First-principles data

1. CoNi2Si6 in Immm, -1.5% biaxial strain in the (001) plane, other dimensions held: PBE density of states within about 0.2 eV of the Fermi energy 0.134 states/eV per atom
2. CoFe3B4 in Pm, -3.6% biaxial strain in the (010) plane: LDA (VWN) density of states within about 0.2 eV of the Fermi energy 0.823 states/eV per atom, spin polarisation of the electronic states near the Fermi level -71.19 %, maximum spin magnetic moment on a single atom 0.965 μB
3. Ga3AlP4 in Amm2, at 1.5 GPa: GW (G0W0@PBE) computed bandgap 2.11 eV
4. Sn5Cd3O8 in Cm: rVV10 mass density 5.976 g cm⁻³, avg. NN distance r_NN 2.152 Å, lattice parameter a 23.51 Å, b-axis length 4.007 Å, unit-cell parameter c 6.269 Å, cell angle beta (conventional cell) 94.82 deg
5. hexagonal WSi2 in P6_222: PET-OMat-S (machine-learned potential) (remark: without LO-TO splitting) maximum zone-center phonon frequency (no LO-TO splitting) 415 cm-1 [measured: WSi2 (I4/mmm): highest zone-centre phonon 450 cm⁻¹ (film, Raman scattering)]
6. InGa2P2As in P3m1: PBEsol formation energy from the elements -0.26 eV per atom
7. HfSeTe, 2D sheet, +1.2% biaxial strain in its plane: r2SCAN IP 5.19 eV
8. Bi4Se3Te3 in Cm: LDA volume 29.7 Å^3/atom